DFT results

compound; symmetry; system; measured; method; remark; result
TiIr₇; Fm3̄m; -; -; SevenNet-l3i5 (machine-learned potential); without LO-TO splitting; top optical phonon 191 cm-1
GaAl₂As₂Sb; I4̄m2; -; -; DFT-r2SCAN; doubtful: the result may have an error that comes from the set-up or the analysis; lowest optical phonon at the zone centre (negative if imaginary) 72.21 cm⁻¹
CuGe₂Te₃; Imm2; -; -; DFT-PBEsol; without LO-TO splitting; top optical phonon 146 cm-1
RbCs₂NbO₄; I4̄2m; -; -; DFT (LDA); -; mean electron mass 0.51 m_e
Mg3Zr; P-6m2; -; -; DFT-r2SCAN; -; "density of states within about 0.2 eV of the Fermi level 0.586 states/eV per atom; mean Fermi velocity 4.434 10⁵ m/s; Drude plasma energy (mean over directions) 4.746 eV; Drude plasma energy (in the basal plane) 5.117 eV; Drude plasma energy (along c) 3.899 eV; resistivity times mean free path, ρλ (mean over directions) 13.38 10⁻¹⁶ Ω m²"
Heusler TiFe₂Ge; -; -; -; DFT-PBEsol; without LO-TO splitting; top optical phonon 301 cm-1
TiNbSi₄; P1̄; -; -; DFT-HSE06; -; "density of states within about 0.4 eV of the Fermi level 0.325 states/eV per atom; shear modulus (Hill average) 104.9 GPa; Young's modulus (Hill average) 257.3 GPa; highest zone-centre vibration of the computed cell 462.6 cm⁻¹; energy of mixing from NbSi2 and TiSi2 in the Cmcm structure 4.904 meV/atom; Poisson's ratio (Hill average) 0.227"
ordered Ga₀.₅Al₀.₅Sb; P2₁/m; -; -; PET-MAD-S 1.6+D3(BJ) (machine-learned potential); without LO-TO splitting; top optical phonon 349 cm-1
TiWCu; P4/nmm; -; -; PET-OMat-S (machine-learned potential); -; "elastic constant C44 83.58 GPa; Poisson's ratio (Hill average) 0.304; longitudinal speed of sound in a polycrystal 5.064 km/s; transverse speed of sound in a polycrystal 2.688 km/s; elastic Debye temperature 364.3 K"
CsBiSTe; R3m; -; -; PET-OMat-S+D3(BJ) (machine-learned potential); without LO-TO splitting; top optical phonon 207 cm-1
InGa₄As₂N₂Sb; Cm; -; -; DFT-r2SCAN; -; volume 19.5 Å³/atom
InAlB₂Sb₄; Pmm2; -; -; PET-MAD-S 1.6 (machine-learned potential); -; energy of formation 0.25 eV/atom
Mg₄HfGe₃O₁₂; P1̄; -; -; DFT-r2SCAN; -; energy of formation -2.52 eV/atom
ZnSnP2; R3m; -; -; DFT-PBEsol; doubtful: it relaxed to a cell whose proportions differ from the given one's by over 8%; volume 22.3 Å³/atom
Sr₂OS; R3̄m; -; -; DFT-r2SCAN; -; volume 22.0 Å³/atom
Sr₃ZnO₄; I4̄2m; -; -; DFT-PBEsol; -; "lowest optical phonon at the zone centre (negative if imaginary) 107.9 cm⁻¹; mean electronic relative permittivity 4.027; long-wavelength refractive index (mean over directions) 2.007; birefringence (extraordinary less ordinary index) -0.100"
monteponite (cadmium monoxide); -; -; band gap = 0.84 eV (100 K, thermoreflectance); DFT-HSE06; -; calculated band gap 0.90 eV
HfTi₂Os₃Al₆; Imm2; -; -; DFT-PBEsol; -; bulk modulus 183 GPa
ordered W₀.₅Mo₀.₅Pt; I4/mmm; -; -; r²SCAN+SOC; doubtful: it includes the strain energy of another functional's geometry; energy of formation -0.20 eV/atom
copper germanium sulphide; P31m; -; Cu2GeS3 (Cc): formation enthalpy = -214 kJ/mol (by electromotive force measurements); DFT-PBEsol; -; energy of formation -0.28 eV/atom
Pb3CdSTe3; R3m; -; -; DFT-HSE06; -; "calculated smallest direct gap 1.144 eV; hole mass (harmonic mean over directions) 0.288 m_e"
VCo2Zn; I4/mmm; -; -; DFT-r2SCAN; -; "density of states within about 0.4 eV of the Fermi level 0.607 states/eV per atom; spin polarisation near the Fermi level 41.15 %; highest zone-centre vibration of the computed cell 286.1 cm⁻¹; largest spin moment on one atom 0.897 μB"
SrNb2O6; C2/m; -; -; MACE-MPA-0+D3(BJ) (machine-learned potential); -; bulk modulus 90 GPa
Ca₂OTe; I4̄2d; with the lattice vectors of Cd₂OTe; -; SevenNet-l3i5 (machine-learned potential); without LO-TO splitting; top optical phonon 450 cm-1